{"formula": "NiCu", "sg": "P3m1, #156", "case": "under 2 GPa", "xc": "MEAM (force field)", "average volume per atom [Å3/atom]": 11}
{"formula": "CaFeCoC₂", "sg": "I4̄m2, #119", "xc": "HISS", "bulk modulus K [GPa]": 151}
{"formula": "Sr₃V₂O₈", "sg": "C2, #5", "case": "biaxially strained by -0.8% in the (001) plane", "measured": "unstrained Sr3V2O8 (R-3m): volume = 14.10 Å³/atom (diffraction)", "xc": "PET-OMAD-S+D3(BJ) (machine-learned potential)", "average volume per atom [Å3/atom]": 13}
{"formula": "LiFeBr₂I₂", "sg": "C2, #5", "case": "biaxially strained by -0.75% in the (001) plane", "xc": "r²SCAN", "total magnetic moment per atom [Bohr magnetons per atom]": 0.0}
{"formula": "Nb₃W₄Mo", "sg": "I4/mmm, #139", "case": "under 2.5 GPa", "xc": "SOGGA", "average volume per atom [Å3/atom]": 16}
{"formula": "LiZn₂GaS₄", "sg": "I4̄2m, #121", "case": "biaxially strained by -1.6% in the (100) plane", "xc": "r²SCAN", "average volume per atom [Å3/atom]": 19}
{"formula": "Ca2CoPO6", "sg": "Fm-3m", "xc": "MACE-MPA-0 (machine-learned potential)", "remark": "without LO-TO splitting", "ω_max(Γ) [cm-1]": 759}
{"formula": "Ti₂Zn₃Al₃", "sg": "Pmmm, #47", "xc": "mBEEF", "remark": "doubtful: it includes the strain energy of another functional's geometry", "heat of formation [eV per atom]": -0.4}
{"formula": "CN", "sg": "Pnnm, #58", "xc": "LDA", "average volume per atom [Å3/atom]": 6}
{"formula": "MnHgTe2", "sg": "R-3m", "case": "spins up-up-down-down", "xc": "LDA", "total magnetic moment per atom [Bohr magnetons per atom]": 0.0}
{"formula": "Hf₄CO", "sg": "Cmmm, #65", "xc": "HSE", "average volume per atom [Å3/atom]": 16}
{"formula": "CsNpCuS₃", "sg": "Cmcm, #63", "case": "ε_[010] = +1%, uniaxial", "xc": "HSE", "largest local spin magnetic moment μ_spin [Bohr magnetons]": 2.896}
{"formula": "Cr₂Fe₅Pd₃", "sg": "P2/m, #10", "xc": "r²SCAN", "remark": "doubtful", "shortest bond length from Cr to its first coordination sphere [Å]": 2.562, "longest Cr–X distance (X = first-shell neighbor) [Å]": 2.716}
{"formula": "RbTlZn₂Bi₂", "sg": "P3̄m1, #164", "xc": "GGA-PBEsol", "average DOS within approximately ±0.2 eV of the Fermi level [states/eV per atom]": 0.102, "G_H [GPa]": 12.83, "isotropic Young's modulus in the Voigt–Reuss–Hill (VRH) scheme [GPa]": 32.96, "elastic constant C11 [GPa]": 61.05, "elastic constant C12 [GPa]": 27.71, "elastic constant C13 [GPa]": 16.95}
{"formula": "Ga5B3N7As", "sg": "P3m1", "xc": "r2SCAN+rVV10", "ρ [g/cc]": 5.443, "average nearest-neighbor distance [Å]": 1.760, "unit-cell parameter a [Å]": 2.913, "lattice parameter c [Å]": 23.01, "average of the 4 shortest interatomic distances from the B site [Å]": 1.701}
{"formula": "Rb₂CdGeSe₄", "sg": "I4̄, #82", "xc": "HSE", "average volume per atom [Å3/atom]": 33}
{"formula": "HfZrTi2Nb4Ge4", "sg": "Amm2", "case": "at 8 GPa", "xc": "SCAN", "average DOS within approximately ±0.4 eV of the Fermi level [states/eV per atom]": 0.486}
{"formula": "NiAu2InBi", "sg": "P3m1", "xc": "HISS", "average volume per atom [Å3/atom]": 22}
{"formula": "V₃Co₂Pt", "sg": "P4/mmm, #123", "case": "at the lattice parameters of V₃Rh₂Pt", "xc": "MACE-MPA-0 (machine-learned potential)", "elastic constant C44 [GPa]": 75.80, "isotropic Poisson ratio (VRH)": 0.287, "speed of sound (longitudinal, polycrystalline) [km s⁻¹]": 4.962, "polycrystalline transverse sound velocity [km s⁻¹]": 2.711, "Debye characteristic temperature from elastic data [K]": 374.3}
{"formula": "Cs₄CdZnSn₂", "sg": "C2/m, #12", "xc": "SG4", "electron effective mass [mₑ]": 0.51}
{"formula": "Co₄Cu₃", "sg": "I4/mmm, #139", "xc": "MACE-MPA-0 (machine-learned potential)", "bulk modulus K [GPa]": 152}
{"formula": "LaCN₂F", "sg": "Cmcm, #63", "xc": "r²SCAN", "bulk modulus K [GPa]": 106}
{"formula": "orthorhombic TiPd martensite", "case": "ε_[100] = -1.2%, uniaxial", "measured": "TiPd (Pmma): a = 4.55 Å (powder, X-ray diffraction, on the paper's own axes)", "xc": "r²SCAN", "unit-cell parameter a [Å]": 4.505, "length of lattice vector b [Å]": 2.789, "lattice parameter c [Å]": 4.900, "ρ [g/cc]": 8.323, "average nearest-neighbor distance [Å]": 2.703, "shortest bond length from Ti to its first coordination sphere [Å]": 2.703}
{"formula": "K₃RbCl₈F₄", "sg": "I4/mmm, #139", "xc": "vdW-DF2", "remark": "doubtful: it includes the strain energy of another functional's geometry", "heat of formation [eV per atom]": -1.8}
{"formula": "Al₅P₂As₃", "sg": "I4̄m2, #119", "case": "under 4 GPa", "xc": "PET-MAD-S 1.6 (machine-learned potential)", "average volume per atom [Å3/atom]": 21}
{"formula": "Cs₂ZnI₄", "sg": "P2₁/m, #11", "case": "at the lattice parameters of Cs₂CdI₄", "xc": "RS-DDH", "calculated minimum direct energy gap [eV]": 5.346}
{"formula": "CaIn₂As₂", "sg": "P6₃/mmc, #194", "xc": "HSE03", "calculated bandgap [eV]": 0.3}
{"formula": "Cs₂SnBrCl₃I₂", "sg": "Amm2, #38", "xc": "LDA", "remark": "doubtful: it includes the strain energy of another functional's geometry", "relative energy vs. Fmm2 ordering [meV atom⁻¹]": 9.227}
{"formula": "PdPt₆", "sg": "C2/m, #12", "xc": "PBEsol+DMFT", "largest lasting magnetic moment of any d shell in the paramagnetic regime [Bohr magnetons]": 0.079, "largest instantaneous d-shell magnetic moment [Bohr magnetons]": 0.767, "mass enhancement factor": 1.015}
{"formula": "La₄PTe₃", "sg": "Cmmm, #65", "xc": "PET-OMat-S (machine-learned potential)", "average volume per atom [Å3/atom]": 33}
{"formula": "BaCo₂Sn₂", "sg": "I4/mmm, #139", "xc": "PET-OMat-S (machine-learned potential)", "bulk modulus K [GPa]": 53}
{"formula": "PbNiC₂O₆", "sg": "R3̄m, #166", "case": "under 2.5 GPa", "xc": "PBEsol+DMFT", "calculated bandgap [eV]": 4.3}